Simulation summary

We ran PBEsol on a 2D form of S5 Sn4 Te3 and found that its theoretical band gap is 0.00 eV.
We ran PBE on the (010) surface of BaN2 (C2/c) (6.5 Å film) and found that its theoretical band gap is 0.00 eV.
We ran RPBE on orthorhombic ZnSiN2 (Pna21) and found that its theoretical band gap is 3.23 eV.
When the Al1 As1 In2 Sb2(11-20) surface (P3m1) (film thickness 6.6 Å) is calculated with PBEsol (remark: doubtful: the gap is so narrow that the bands may be crossed or inverted), the theoretical band gap is 0.13 eV.
We ran r²SCAN on the Ag2 Cl5 Na3(010) surface (Immm) (film thickness 8.3 Å) and found that its theoretical band gap is 2.76 eV.
When the Mo5 Ti2(100) surface (C2/m) (film thickness 9.8 Å) is calculated with LDA, the theoretical band gap is 0.00 eV.
We ran MS2 on a 2D form of Ge1 Se6 Sn2 (R-3) (3L) and found that its theoretical band gap is 0.61 eV.
We ran LDA on the As1 W1(10-10) surface (P63mc) (film thickness 10.5 Å) and found that its theoretical band gap is 0.00 eV.
We ran GW (G0W0 from PBE) on yttrium monoaluminate (YAlO3) (R-3c) and found that its theoretical band gap is 7.06 eV.
When the (001) face of titanium(II) selenide (TiSe) (Pnma) (film thickness 12.5 Å) is calculated with optB86b-vdW, the theoretical band gap is 0.00 eV.
We ran vdW-DF-C09 on Nb2 O3 Se1 (P3m1) and found that its theoretical band gap is 0.00 eV.
When zinc telluride (ZnTe) is calculated with r²SCAN, the theoretical band gap is 1.79 eV. Experimentally, ZnTe (F-43m) has a band gap of 2.28 eV (cubic, 300 K, direct).
We ran LDA on Bi2 I2 S1 Se1 (Pmc21) and found that its theoretical band gap is 1.25 eV.
When S3 Se1 Sn2 (Ima2) is calculated with HSE06@PBE, the theoretical band gap is 1.51 eV.
We ran HSE06@PBE on Ge1 Si18 Sn1 (Cm) and found that its theoretical band gap is 0.78 eV.
We ran r²SCAN on zircon-type LuVO4 (I41/amd) and found that its theoretical band gap is 3.32 eV. As measured, it has a band gap of 3.87 eV (luminescence excitation spectra).
We ran PBE0@PBE on a 2D form of Mo1 S1 Te1 and found that its theoretical band gap is 2.18 eV.
When hafnium zirconate (HfZrO4) (I-4m2) is calculated with WC, the theoretical band gap is 4.02 eV.
We ran HSE06 on ScAlN2 (P4/mmm) and found that its theoretical band gap is 1.81 eV.
When the ilmenite-type lithium metaniobate(0001) surface (film thickness 18.9 Å) is calculated with optB88-vdW, the theoretical band gap is 3.84 eV. In experiments on bulk LiNbO3 (trigonal, R3c), the band gap is 4.2 eV (single crystal).
We ran SCAN on ilmenite-type ZnSiO3 (R-3) and found that its theoretical band gap is 4.22 eV.
We ran PBE on the Ag1 Cu3 O2(0001) surface (R-3m) (film thickness 9.4 Å) and found that its theoretical band gap is 0.92 eV.
When caesium hexafluorozirconate (Cs2ZrF6) (P-3m1) is calculated with HSE06, the theoretical band gap is 9.34 eV.
When the C2 Ti1 W1(10-10) surface (R-3m) (film thickness 4.4 Å) is calculated with PBE, the theoretical band gap is 0.00 eV.
We ran HSE06@PBE on the Ge1 Se2 Sn1(110) surface (Cmc21) (film thickness 4.2 Å) and found that its theoretical band gap is 1.77 eV.
When the CsAuBr3 perovskite(100) surface (I4/mmm) (film thickness 4.0 Å) is calculated with PBE, the theoretical band gap is 0.43 eV. Experimentally, bulk CsAuBr3 (distorted perovskite, I4/mmm) has an optical gap of 1.6 eV (optical reflectivity).
We ran PBE+D3(BJ) on a 2D form of Mo1 S1 Se3 W1 (Pmn21) (thickness 1 layer) and found that its theoretical band gap is 1.53 eV.
When InAl5As6 (P3m1) is calculated with HSE06, the theoretical band gap is 1.81 eV.
When Ca1 Mg2 O8 Sr1 (P-1) is calculated with HSE06@PBE, the theoretical band gap is 5.34 eV.
We ran PBE on Ag4Al3In (P-6m2) and found that its theoretical band gap is 0.00 eV.
When Cu2 Sb2 Sr1 (P4/nmm) is calculated with r2SCAN+D4, the theoretical band gap is 0.00 eV. In experiments on it, the band gap is 0 eV (a metal, no gap).
We ran HSE06@PBE on spinel cadmium aluminum sulfide and found that its theoretical band gap is 3.52 eV. Measurements on CdAl2S4 (tetragonal, I-4) find a band gap of 4.2 eV (approximate).